Q: What does PET-OMat-S (machine-learned potential) give for Mo4W3 (R-3m)?
A: The E_f is 0.39 eV atom⁻¹.

Q: What does LDA (VWN) give for LiLaGeP2 (Pmmm)?
A: The density of states within about 0.2 eV of the Fermi energy is 0.302 states/eV per atom.

Task: estimate the GGA-PBE result for O3SrZr (Imma).
Answer: ρ 5.334 g/cm^3, average nearest-neighbour interatomic distance 2.188 angstrom, a 5.857 angstrom, length of lattice vector b 8.224 angstrom, c 5.865 angstrom and closest interatomic contact involving zirconium 2.103 angstrom
In experiments on O3SrZr (Pnma), the density is 5.48 g/cm³.

Q: What does MACE-MPA-0+D3(BJ) (machine-learned potential) give for MgO3Zn2 (P3m1) (-4.5% equibiaxial strain in (10-10), other strain components zero)?
A: The strain energy per atom is 48.52 meV per atom and the half-trace of the in-plane stress tensor (compression negative) is -15.51 GPa.

Task: estimate the GGA-PBEsol result for MoCSi (I4mm) (-1.6% biaxial strain in the (001) plane).
Answer: lowest zone-center optical phonon frequency (negative if imaginary) 80.84 cm^-1

Task: estimate the revPBE result for Ge2O8SiZr (Cmm2) (remark: doubtful: it includes the strain energy of another functional's geometry).
Answer: E_f -2.00 eV atom⁻¹

Task: estimate the PET-OMAD-S (machine-learned potential) result for tetragonal F2Zn (+2.4% isotropic strain within the (001) plane).
Answer: cell volume per atom 11.9 A^3/atom
Measurements on unstrained F2Zn (P42/mnm) find a volume of 11.56 Å³/atom (diffraction).

Q: What does mBJ give for Sr2MgWO6 (I4/m) (at 20 GPa) (remark: doubtful)?
A: The electron band mass is 1.59 mₑ.

Task: estimate the GGA-PBE result for a nanosheet of S3SbSc (remark: doubtful).
Answer: conduction band minimum below the vacuum level 5.26 eV

Q: What does SCAN give for Mg2O6TiZr (I4mm) (pressure: 5 GPa) (remark: doubtful: it includes the strain energy of another functional's geometry)?
A: The ΔH relative to P4/mmm is -272.2 meV per atom.

Task: estimate the optB88-vdW result for zinc-blende CTi (F-43m).
Answer: cell volume per atom 13.2 A^3/atom
Experiment gives CTi (Fm-3m) a volume of 10.13 Å³/atom (diffraction).

Task: estimate the GGA-PBE result for Al2As3Ga2P (Cm) (under uniaxial strain of +2% in the [100] direction, other dimensions fixed).
Answer: electron band mass 0.08 mₑ